First-principles data

Crystal; Symmetry; System; Method; Remark; Result; expt.
Ti4GaC2S; No. 187; -; TM; -; theoretical band gap Eg 0.00 eV; -
ZnGeP2; C222; -; vdW-DF-cx; -; volume 19.9 Å3/atom; ZnGeP2 (I-42d): volume 20.05 Å³/atom (diffraction)
Ca4SnAs; No. 123; -; optB88-vdW; -; density of electronic states g(E) within roughly 0.2 eV on either side of the Fermi level 0.470 states/eV per atom; -
ordered BaAg4Zn0.5Hg0.5; No. 187; -; r2SCAN meta-GGA; -; lowest zone-center optical phonon frequency (negative if imaginary) 43.63 cm⁻¹; -
Ba2InO3Br; No. 129; -; G0W0+BSE; -; refractive index at 589 nm including excitonic effects 2.066; -
BaPdO3; No. 182; -; SevenNet-l3i5 (machine-learned potential); -; "C44 30.25 GPa; Poisson's ratio (Hill) 0.328; longitudinal sound speed in the polycrystalline material 4.714 km s⁻¹; aggregate shear-wave velocity VS 2.385 km s⁻¹; ΘD (elastic) 303.6 K"; -
Ag2PbSeTe2; No. 36; -; BEEF-vdW; -; density of electronic states g(E) within roughly 0.4 eV on either side of the Fermi level 0.556 states/eV per atom; -
LiBa4CuC2O10; No. 121; +0.75% uniaxial strain along [100]; HSE06 hybrid DFT; -; volume 14.2 Å3/atom; -
Rb2AgNbO4; No. 82; -; HSE06 hybrid DFT; -; frequency of the highest optical mode at Γ in the computed cell 827.1 cm⁻¹; -
SrCdSn2O6; No. 146; -; MACE-MPA-0 (machine-learned potential); -; volume 14.4 Å3/atom; -
Hg3Sb2AsP3; Cm; -; vdW-DF3-opt2; -; density of electronic states g(E) within roughly 0.4 eV on either side of the Fermi level 0.109 states/eV per atom; -
K2Cd2SPo2; No. 12; -; HSE06 hybrid DFT; -; volume 35.6 Å3/atom; -
Cu2CoCrO4; No. 12; +1.2% biaxial strain in the (001) plane; r2SCAN meta-GGA; doubtful: the run may have ended in a false, metastable or unconverged electronic or spin state; "frequency of the highest optical mode at Γ in the computed cell 727.4 cm⁻¹; largest atomic spin magnetic moment 2.536 μ_B; strain energy 88.77 meV atom⁻¹; mean biaxial stress (tension positive) -3.078 GPa"; -
MnCo2Ge; No. 225; -0.8% uniaxial strain along [111]; LAK; -; theoretical band gap Eg 0.00 eV; unstrained MnCo2Ge (L21 Heusler, Fm-3m): band gap 0 eV (metallic, no gap)
Tl2SrPb2Se4; C2/m; -; r2SCAN+rVV10; -; volume 31.4 Å3/atom; -
Ag2HgGeS3Te; No. 8; +3% biaxial strain in the (001) plane; r2SCAN meta-GGA; without LO-TO splitting; highest-frequency Γ mode without LO–TO splitting 351 cm⁻¹; -